{"compound": "LaCu2", "space_group": "P6/mmm", "system": "at 1 GPa", "method": "PBE", "length of lattice vector a [Å]": 4.334, "unit cell dimension c [Å]": 3.811, "density [g cm⁻³]": 7.125, "mean NN distance [Å]": 2.717, "shortest La–neighbor distance in the first coordination shell [Å]": 3.145, "longest La bond length in the first coordination shell [Å]": 3.145, "measured": "LaCu2 (P6/mmm) at ambient pressure: a = 4.346, c = 3.82 Å (300 K, powder X-ray diffraction)"}
{"compound": "stannite copper cadmium tin selenide", "space_group": "I-42m, No. 121", "method": "r²SCAN", "length of lattice vector a [Å]": 5.856, "unit cell dimension c [Å]": 11.47, "density [g cm⁻³]": 5.691, "mean NN distance [Å]": 2.473, "measured": "a = 5.831, c = 11.394 Å (stannite, 300 K), density = 5.77 g/cm³ (stannite, 298 K)"}
{"compound": "cubic MoIrSi", "space_group": "F-43m, No. 216", "method": "PBEsol", "length of lattice vector a [Å]": 5.803, "density [g cm⁻³]": 10.75, "mean NN distance [Å]": 2.513}
{"compound": "rhombohedral ZnTiCl6", "space_group": "R-3, No. 148", "method": "PBEsol", "length of lattice vector a [Å]": 6.005, "unit cell dimension c [Å]": 16.28, "density [g cm⁻³]": 3.193, "mean NN distance [Å]": 2.349}
{"compound": "w-boron nitride", "system": "(0001)-plane biaxial strain: +1.2%", "method": "PBE", "length of lattice vector a [Å]": 2.584, "unit cell dimension c [Å]": 4.217, "density [g cm⁻³]": 3.381, "mean NN distance [Å]": 1.580, "shortest N–neighbor distance in the first coordination shell [Å]": 1.580, "longest N bond length in the first coordination shell [Å]": 1.582, "measured": "unstrained BN (wurtzite, P63mc): a = 2.56, c = 4.23 Å, density = 3.48 g/cm³ (300 K)"}
{"compound": "α-Ti3C2Si", "method": "PBEsol", "length of lattice vector a [Å]": 3.043, "unit cell dimension c [Å]": 17.59, "density [g cm⁻³]": 4.608, "mean NN distance [Å]": 2.191, "measured": "a = 3.062 Å (hexagonal), density = 4.51 g/cm³ (ceramic, bulk density, near fully dense, minor TiC and TiSi2, immersion)"}
{"compound": "cubic NaLaHf2O6", "space_group": "Fm-3m, No. 225", "method": "r²SCAN", "remark": "doubtful", "length of lattice vector a [Å]": 8.179}
{"compound": "rhombohedral HfZr2MoF12", "space_group": "R-3m, No. 166", "method": "PBEsol", "length of lattice vector a [Å]": 5.941, "unit cell dimension c [Å]": 27.69, "density [g cm⁻³]": 4.031, "mean NN distance [Å]": 2.023}
{"compound": "orthorhombic LaMnGe2O7", "space_group": "Cmme, No. 67", "method": "PBE+U", "length of lattice vector a [Å]": 8.140, "b [Å]": 14.21, "unit cell dimension c [Å]": 4.787}
{"compound": "Fe4N", "space_group": "Pm-3m", "method": "PBEsol", "remark": "doubtful", "length of lattice vector a [Å]": 3.700, "mean NN distance [Å]": 2.003, "shortest Fe–neighbor distance in the first coordination shell [Å]": 1.850, "longest Fe bond length in the first coordination shell [Å]": 2.616, "measured": "a = 3.795 Å"}
{"compound": "monoclinic hafnium titanate", "space_group": "P21, No. 4", "method": "PBE", "length of lattice vector a [Å]": 5.006, "b [Å]": 5.061, "unit cell dimension c [Å]": 5.189, "density [g cm⁻³]": 7.438, "mean NN distance [Å]": 1.993, "conventional unit-cell parameter β [degrees]": 99.64, "measured": "HfTiO4 (Pbcn): density = 7.21 g/cm³"}
{"compound": "monoclinic Mo4Se7Te", "space_group": "Pm, No. 6", "system": "(001)-plane biaxial strain: +1.5%", "method": "PBE+D3(BJ)", "length of lattice vector a [Å]": 5.799, "b [Å]": 3.351, "unit cell dimension c [Å]": 12.79, "density [g cm⁻³]": 7.110, "mean NN distance [Å]": 2.551, "shortest Se–neighbor distance in the first coordination shell [Å]": 2.531}
{"compound": "trigonal C2Si", "space_group": "P3m1, No. 156", "system": "(0001)-plane biaxial strain: -1.2%", "method": "PBE", "length of lattice vector a [Å]": 2.906, "unit cell dimension c [Å]": 7.230, "density [g cm⁻³]": 3.272, "mean NN distance [Å]": 1.715, "shortest Si–neighbor distance in the first coordination shell [Å]": 1.813, "longest Si bond length in the first coordination shell [Å]": 1.893}
{"compound": "rhombohedral Co3NiSi8", "space_group": "R-3m, No. 166", "system": "uniaxial strain ∥ [1-100]: -2%", "method": "PBE", "length of lattice vector a [Å]": 3.745, "unit cell dimension c [Å]": 37.44, "density [g cm⁻³]": 4.972, "mean NN distance [Å]": 2.297, "shortest Co–neighbor distance in the first coordination shell [Å]": 2.282, "longest Co bond length in the first coordination shell [Å]": 2.339}
{"compound": "Ti4C3N", "space_group": "R-3m", "method": "PBE", "length of lattice vector a [Å]": 3.051, "unit cell dimension c [Å]": 29.87, "density [g cm⁻³]": 4.995, "mean NN distance [Å]": 2.140, "shortest C–neighbor distance in the first coordination shell [Å]": 2.124, "longest C bond length in the first coordination shell [Å]": 2.183}
{"compound": "trigonal Ag6TiCr2F18", "space_group": "P-3m1, No. 164", "method": "PBE+U", "length of lattice vector a [Å]": 9.912, "unit cell dimension c [Å]": 4.760}
{"compound": "CoAg", "space_group": "P-6m2", "system": "spins ferromagnetic", "method": "PBEsol", "length of lattice vector a [Å]": 2.668, "unit cell dimension c [Å]": 4.469, "density [g cm⁻³]": 10.06, "mean NN distance [Å]": 2.668}
{"compound": "hexagonal CuCd4Sb3", "space_group": "P-6m2, No. 187", "system": "under an applied pressure of 1 GPa", "method": "PBEsol", "length of lattice vector a [Å]": 4.940, "unit cell dimension c [Å]": 8.957, "density [g cm⁻³]": 7.706, "mean NN distance [Å]": 2.807, "avg. NN distance at the Sb site (8 neighbors) [Å]": 3.072}
{"compound": "Mn2Ir2SnSi", "space_group": "Pmn21", "system": "-1% biaxial strain in the (001) plane", "method": "PBE", "length of lattice vector a [Å]": 4.023, "b [Å]": 6.096, "unit cell dimension c [Å]": 7.659, "density [g cm⁻³]": 11.33, "mean NN distance [Å]": 2.519, "shortest Sn–neighbor distance in the first coordination shell [Å]": 2.592}
{"compound": "monoclinic LiTl2Bi3Se6", "space_group": "C2/m, No. 12", "method": "PBE", "length of lattice vector a [Å]": 14.73, "b [Å]": 4.267, "unit cell dimension c [Å]": 12.37, "density [g cm⁻³]": 7.270, "mean NN distance [Å]": 2.977, "conventional unit-cell parameter β [degrees]": 117.0}
{"compound": "hexagonal Si2GeC", "space_group": "P63mc, No. 186", "system": "(0001)-plane biaxial strain: +4.5%", "method": "PBE", "length of lattice vector a [Å]": 3.634, "unit cell dimension c [Å]": 11.75, "density [g cm⁻³]": 3.481, "mean NN distance [Å]": 2.089, "shortest Ge–neighbor distance in the first coordination shell [Å]": 2.328, "longest Ge bond length in the first coordination shell [Å]": 2.401}
{"compound": "orthorhombic NbWSi4", "space_group": "Amm2, No. 38", "system": "(010)-plane biaxial strain: +2.25%", "method": "PBE", "length of lattice vector a [Å]": 4.231, "b [Å]": 3.218, "unit cell dimension c [Å]": 13.05, "density [g cm⁻³]": 7.275, "mean NN distance [Å]": 2.652, "shortest Nb–neighbor distance in the first coordination shell [Å]": 2.707}
{"compound": "EuCO3", "space_group": "R3m", "system": "at 6 GPa", "method": "PBE", "length of lattice vector a [Å]": 5.078, "unit cell dimension c [Å]": 7.993, "density [g cm⁻³]": 5.915, "mean NN distance [Å]": 1.539, "shortest C–neighbor distance in the first coordination shell [Å]": 1.296, "longest C bond length in the first coordination shell [Å]": 1.296}
{"compound": "Al2B3N4P", "space_group": "Cm", "system": "at 6 GPa", "method": "rev-vdW-DF2", "length of lattice vector a [Å]": 21.55, "b [Å]": 2.865, "unit cell dimension c [Å]": 3.335, "density [g cm⁻³]": 2.797, "mean NN distance [Å]": 1.537, "shortest B–neighbor distance in the first coordination shell [Å]": 1.391}